DFT results

| compound | symmetry | system | method | result | lab value |
|---|---|---|---|---|---|
| trigonal WNbTaC<sub>3</sub> | P3m1, trigonal | under biaxial strain of -0.5% in the (0001) plane | r2SCAN | lattice constant a 3.121 Å; c-axis lattice parameter 7.724 Å; ρ 12.58 g/cm3; avg. NN distance r<sub>NN</sub> 2.201 Å; d<sub>min</sub>(Ta–first shell) 2.208 Å; maximum distance from Ta to its first-shell neighbors 2.229 Å | - |
| rhombohedral PtSiCSn | R3m, rhombohedral | under 8 GPa | rev-vdW-DF2 | lattice constant a 3.059 Å; c-axis lattice parameter 21.71 Å; ρ 10.02 g/cm3; avg. NN distance r<sub>NN</sub> 2.068 Å; d<sub>min</sub>(Sn–first shell) 2.207 Å; maximum distance from Sn to its first-shell neighbors 2.207 Å | - |
| Li4Fe2O5 | C2/c | - | PBE+U | lattice constant a 11.17 Å; lattice parameter b 10.19 Å; c-axis lattice parameter 5.803 Å; angle between the a and c axes of the conventional cell 111.5 ° | - |
| monoclinic Ti<sub>3</sub>CN<sub>2</sub> | C2/m, monoclinic | - | r2SCAN | lattice constant a 9.540 Å; lattice parameter b 4.266 Å; c-axis lattice parameter 6.044 Å; ρ 5.224 g/cm3; avg. NN distance r<sub>NN</sub> 2.117 Å; angle between the a and c axes of the conventional cell 108.4 ° | - |
| antiperovskite Ca3NBi | Pm-3m | - | PBEsol | lattice constant a 4.850 Å; ρ 4.997 g/cm3; avg. NN distance r<sub>NN</sub> 2.626 Å | a = 4.888 Å (powder X-ray diffraction) |
| MnP-type NiSi | Pnma | - | PBEsol | lattice constant a 5.090 Å; lattice parameter b 3.378 Å; c-axis lattice parameter 5.519 Å; ρ 6.074 g/cm3; avg. NN distance r<sub>NN</sub> 2.267 Å; d<sub>min</sub>(Si–first shell) 2.267 Å | a = 5.173, b = 3.338, c = 5.605 Å (diffraction, on the paper's own axes), density = 5.86 g/cm³ (B31 (MnP type)) |
| trigonal Ga<sub>2</sub>NP | P3m1, trigonal | under biaxial strain of -0.5% in the (0001) plane | PBEsol | lattice constant a 3.485 Å; c-axis lattice parameter 5.854 Å; ρ 4.973 g/cm3; avg. NN distance r<sub>NN</sub> 2.060 Å; d<sub>min</sub>(N–first shell) 1.954 Å; maximum distance from N to its first-shell neighbors 2.084 Å | - |
| tetragonal AlIn<sub>2</sub>As<sub>3</sub> | I-4m2, tetragonal | under biaxial strain of -1.2% in the (110) plane | PBE | lattice constant a 4.261 Å; c-axis lattice parameter 17.89 Å; ρ 4.921 g/cm3; avg. NN distance r<sub>NN</sub> 2.576 Å; d<sub>min</sub>(In–first shell) 2.645 Å; maximum distance from In to its first-shell neighbors 2.655 Å | - |